DFT results

tetragonal RuCoAl$_2$ intermetallic (space group #123) / r2SCAN / formation energy per atom: -0.64 eV atom⁻¹
beta-Si3N4 (space group P63/m), +2.25% biaxial strain in the (11-20) plane, other dimensions held / MACE-MPA-0 (machine-learned potential) / energy relative to the unstrained structure: 18.01 meV per atom / mean biaxial stress (tension positive): 11.46 GPa
ZnZrO3 (space group R3c) / PBE0@PBE / calculated band gap E$_g$: 6.38 eV
orthorhombic LiAuTe (lithium gold telluride) (space group #63) / PBEsol / average volume per atom: 22.7 Å³/atom
tetragonal Cs$_2$Mg$_5$Sn$_3$ intermetallic (space group #139) / rSCAN (remark: doubtful: it includes the strain energy of another functional's geometry) / formation energy per atom: -0.26 eV atom⁻¹
orthorhombic GeSiO$_4$ (space group #65), +3% axial strain along [100] at fixed cross-section / GLLB-SC / CBM effective mass: 0.38 m₀
zinc-blende CdO, (110) in-plane biaxial strain of +1% / PBEsol (remark: without LO-TO splitting) / ω$_{max}$(Γ): 336 1/cm; vs measured: unstrained CdO (rocksalt, Fm-3m): highest zone-centre phonon = 262 cm⁻¹ (infrared measurements)
HfTa2O6 (space group P-3m1) / PBEsol / formation energy per atom: -2.85 eV atom⁻¹
rhombohedral Sc$_2$InGaO$_6$ (scandium indium gallium oxide) (space group #146), (11$\bar{2}$0) in-plane biaxial strain of +1% / HSE06+D3(BJ)-ATM / calculated band gap E$_g$: 5.36 eV
Cd7SeSTe5 (space group Cm), constrained to the Hg7SeSTe5 lattice / r2SCAN / calculated band gap E$_g$: 0.90 eV
tetragonal Zr$_3$HfSe$_8$ (zirconium hafnium selenide) (space group #115) / PBEsol / formation energy per atom: -1.08 eV atom⁻¹
tetragonal Sr$_2$HfSnO$_6$ (strontium hafnium tin oxide) (space group #123) / rSCAN / calculated band gap E$_g$: 3.39 eV